Computed values

Within PET-OMAD-S (machine-learned potential), TaNbO5 (space group P21/m) is found to have a volume of 13.8 Å³ per atom.
Within WC, rhombohedral NaInF4 (space group R-3m) is found to have a calculated smallest direct gap of 4.678 eV.
Within PBE, tetragonal B2PN (space group P-4m2) is found to have an electron effective mass of 0.29 electron masses.
Within HSE06@PBE, trigonal In3GaTe2Se2 (space group P3m1) (under biaxial strain of +0.5% in the (0001) plane) is found to have a calculated smallest direct gap of 0.689 eV.
CaNb2O6 (space group Pbcn) (+0.75% biaxial strain in the (001) plane) was studied in LDA, where its energy relative to the unstrained cell equals 0.533 meV/atom and its mean in-plane stress, positive in tension equals 1.246 GPa.
As measured, MgAu (Pm-3m) has a melting point of 1423 K. Within r2SCAN, CsCl-type MgAu is found to have a density of states within about 0.2 eV of the Fermi level of 0.258 states/eV per atom, a mean Fermi velocity of 13.66 10⁵ m/s and a melting point of 1319 K.
Within PBEsol, monoclinic Lu3AlO6 (space group Pm) is found to have a formation energy of -3.18 eV per atom.
Within PBE0, Ca3AsSb (space group Pm-3m) (+2.4% uniaxial strain along [110], other dimensions held) is found to have a calculated band gap of 1.52 eV.
Experimentally, unstrained HgS (β, F-43m) has a C11 of 81.3 GPa (300 K), a C12 of 62.2 GPa (300 K) and a C44 of 26.4 GPa (300 K). Within PBEsol, β-HgS (space group F-43m) (on the lattice of CdS) is found to have a shear modulus (Hill average) of 14.00 GPa, a Young's modulus (Hill average) of 39.35 GPa, an elastic constant C11 of 78.56 GPa, an elastic constant C12 of 64.65 GPa, an elastic constant C44 of 22.30 GPa and a Poisson's ratio (Hill average) of 0.405.
Within SevenNet-l3i5 (machine-learned potential), cubic Eu2PtAu (space group Fm-3m) (+2.4% (001) biaxial strain, out-of-plane dimension fixed) is found to have an energy relative to the unstrained cell of 10.99 meV/atom and a mean in-plane stress, positive in tension of 2.791 GPa.
Within PBE, rhombohedral FeAg (space group R-3m) is found to have a density of 9.009 g/cm³, a mean distance to the nearest neighbour of 2.745 Å, a lattice constant a of 2.745 Å, a lattice constant c of 13.87 Å and a mean distance from the Fe site to its 12 nearest neighbours of 2.774 Å.
cubic AgCuPdSn (space group F-43m) (cell parameters taken from AgCuNiSn) was studied in PBE, where its density of states within about 0.2 eV of the Fermi level equals 0.311 states/eV per atom and its mean Fermi velocity equals 10.67 10⁵ m/s.